DFT results

Pb4H6Cl10Si4 (space group No. 2) by GLLB-SC (remark: doubtful) → hole conductivity effective mass (directional harmonic mean) 6.678 mₑ
lanthanum lutetium copper oxide (LaLuCu2O5) (space group No. 8), +3.6% uniaxial strain parallel to [010] by MACE-MPA-0 (machine-learned potential) → E_strain 8.253 meV/atom, uniaxial tensile stress (negative in compression) 5.513 GPa
La2PdZnSb2O2 (space group No. 115) by MACE-MPA-0 (machine-learned potential) (remark: without LO-TO splitting) → highest Γ-point phonon frequency 378 cm-1
zirconium cadmium carbide (Zr5Cd2C3) (space group No. 166) by r2SCAN → elastic stiffness c33 203.5 GPa, elastic stiffness c44 34.14 GPa, VRH Poisson's ratio 0.284, polycrystalline P-wave velocity 5.466 km/s, isotropic aggregate V_S 3.002 km/s, Debye temperature Θ_D from the average sound velocity 384.8 K
SiBiSe3 (space group No. 148) by PET-OMAD-S+D3(BJ) (machine-learned potential) → modulus of rigidity (Hill average) 18.78 GPa, E_VRH 48.66 GPa, elastic stiffness c11 89.79 GPa, elastic stiffness c12 40.63 GPa, elastic stiffness c13 26.03 GPa, elastic stiffness c33 37.02 GPa
TlHF2 (space group No. 166) by PBEsol → volume 19 Å³ per atom
Mn3Co2 (space group C2/c) by PBEsol → Debye temperature Θ_D from the average sound velocity 649.0 K
CaAg6Ge2 (space group P4/mmm), +2% biaxial strain in the (001) plane by PET-OMat-S (machine-learned potential) → volume 20 Å³ per atom
TiCo2Ni intermetallic (space group No. 119) by SevenNet-l3i5 (machine-learned potential) → formation energy -0.3 eV/atom
In6S2OSe6 (space group No. 44) by LDA → electron effective mass 0.15 mₑ
titanium tantalum silicide (TiTaSi) (space group No. 139) by LDA (remark: doubtful: it includes the strain energy of another functional's geometry) → formation energy -0.6 eV/atom
Pb2Ge3C (space group No. 156), with the lattice vectors of Sn2Ge3C by r2SCAN → average nearest-neighbor distance 2.268 Å, mean distance between the Pb site and its first-shell neighbors 2.544 Å
CoNi2Pd (space group P4/mmm) by PBEsol+SOC → N(E) within ~0.2 eV of E_F 1.137 states/eV per atom, largest local spin magnetic moment μ_spin 1.765 Bohr magnetons, maximum absolute site-resolved orbital moment m_orb 0.078 Bohr magnetons
CsCl-type RhFe, with the lattice vectors of RhGa by PBEsol → N(E) within ~0.2 eV of E_F 1.082 states/eV per atom, mean Fermi velocity ⟨v_F⟩ 2.910 10⁵ m/s, near-E_F spin polarization -80.25 %, modulus of rigidity (Hill average) 76.99 GPa, E_VRH 203.8 GPa, elastic stiffness c11 252.9 GPa [experiment: unstrained RhFe (Pm-3m): Young's modulus 170 GPa (measured Young's modulus)]
CI3F3Ge (space group No. 12) by rVV10 → theoretical density 3.796 g/cc, average nearest-neighbor distance 1.894 Å, a-axis length 13.03 Å, lattice parameter b 10.29 Å, c-axis lattice parameter 6.958 Å, conventional unit cell angle β 101.6 deg
AlB2-type MoB2 by r2SCAN+D3(BJ) → N(E) within ~0.2 eV of E_F 0.467 states/eV per atom, mean Fermi velocity ⟨v_F⟩ 6.805 10⁵ m/s
niobium palladium silicide (NbPdSi) (space group No. 62), ε_biax = +2.4% in the (010) plane, all other strains zero by r2SCAN → calculated E_gap 0.0 eV
Sr2FeAsO6 (space group No. 87), ferromagnetic (101) planes stacked antiferromagnetically by HSE06 (remark: doubtful: it includes the strain energy of another functional's geometry) → energy relative to the ferromagnetically initialized state -17.48 meV per Fe atom
AlTi4W5 intermetallic (space group No. 123) by HSE06 → lowest ω_opt(Γ) (< 0 if imaginary) 37.49 cm-1
cesium magnesium cadmium phosphide (CsMg3CdP3) (space group No. 25), with the lattice vectors of CsMg3CdAs3 by EV93 → calculated minimum direct energy gap 1.697 eV
Co5Ni7 intermetallic (space group No. 65) by r2SCAN → N(E) within ~0.4 eV of E_F 0.937 states/eV per atom, near-E_F spin polarization -70.82 %, modulus of rigidity (Hill average) 105.2 GPa, E_VRH 272.8 GPa, largest local spin magnetic moment μ_spin 2.001 Bohr magnetons, VRH Poisson's ratio 0.296
molybdenum vanadium silicide (Mo2VSi2) (space group No. 127), (001) in-plane biaxial strain of +2.4% by LAK → N(E) within ~0.2 eV of E_F 0.703 states/eV per atom
nickel platinum telluride (NiPtTe10) (space group No. 12), (001) in-plane biaxial strain of +2% by SevenNet-l3i5 (machine-learned potential) → volume 30 Å³ per atom
lead tin mercury selenide (PbSnHgSe3) (space group No. 11) by HSE06 → calculated E_gap 1.1 eV
CaFeBi2O6 (space group R3) by PBEsol → largest local spin magnetic moment μ_spin 1.614 Bohr magnetons
Zr2S3Se (space group No. 42), at a pressure of 8 GPa by HSE06+D3(BJ) → volume 17 Å³ per atom
La2Sb2O4I3Br (space group I4mm) by evGW0@PBEsol → calculated E_gap 2.2 eV
barium scandium gallium oxide (Ba2Sc3GaO8) (space group No. 143) by r2SCAN → electron effective mass 0.51 mₑ
TiCo4Al3 intermetallic (space group No. 139) by r2SCAN → N(E) within ~0.2 eV of E_F 0.481 states/eV per atom, near-E_F spin polarization 65.34 %, largest local spin magnetic moment μ_spin 0.534 Bohr magnetons
C14H24Ge2 (space group No. 12) by r2SCAN+D3(BJ) (remark: doubtful: two programs disagree under rVV10) → electron effective mass 2.30 mₑ
Cu3HgTe4 (space group P-43m) by SevenNet-l3i5 (machine-learned potential) → formation energy 0.0 eV/atom
lanthanum platinum boride (LaPt12B6) (space group No. 166) by r2SCAN → calculated E_gap 0.0 eV